Simulation summary

ordered W₀.₅Mo₀.₅N (P-3m1, trigonal) (biaxially strained by -1.5% in the (0001) plane) was studied in DFT-PBE, where its volume equals 10.0 Å³/atom.
Ti₂CN (Cmmm, orthorhombic) was studied in DFT-PBEsol, where its volume equals 9.6 Å³/atom.
ordered Si₀.₅Ge₀.₅ (Cm, monoclinic) was studied in Tersoff (force field), where its volume equals 21.3 Å³/atom.
Within ADP (force field), hcp Ni (biaxially strained by -1.6% in the (11-20) plane) is found to have a volume of 10.7 Å³/atom. Experimentally, unstrained Ni (Fm-3m) has a volume of 10.94 Å³/atom (diffraction).
Within AM05, AgLi₃H₈N₄ (I-4, tetragonal) (biaxially strained by +1.5% in the (001) plane) is found to have a volume of 8.8 Å³/atom.
Ti₂Fe₄InAs (R-3m, rhombohedral) was studied in SCAN, where its volume equals 12.5 Å³/atom.
TiSiO₄ (C2, monoclinic) was studied in rigid-ion Morse (force field), where its volume equals 20.0 Å³/atom.
Within DFT-PBEsol, ordered Sc₀.₈In₀.₂N (R-3m, rhombohedral) is found to have a volume of 11.4 Å³/atom.
Ge₇Si₅ (P3m1, trigonal) (biaxially strained by +1.5% in the (10-10) plane) was studied in DFT-PBE, where its volume equals 22.9 Å³/atom.
Within PET-OMat-S (machine-learned potential), CdHg₅Te₆ (C2, monoclinic) (biaxially strained by +1% in the (001) plane) is found to have a volume of 34.1 Å³/atom.
CaCdSi2O6 (C2/c) was studied in DFT-r2SCAN, where its volume equals 12.2 Å³/atom.
Within rigid-ion Morse (force field), Li₂Si₂O₅ (Ccc2, orthorhombic) (biaxially strained by +1% in the (001) plane) is found to have a volume of 11.7 Å³/atom. As measured, unstrained Li2Si2O5 (Ccc2) has a volume of 11.23 Å³/atom (293 K, diffraction).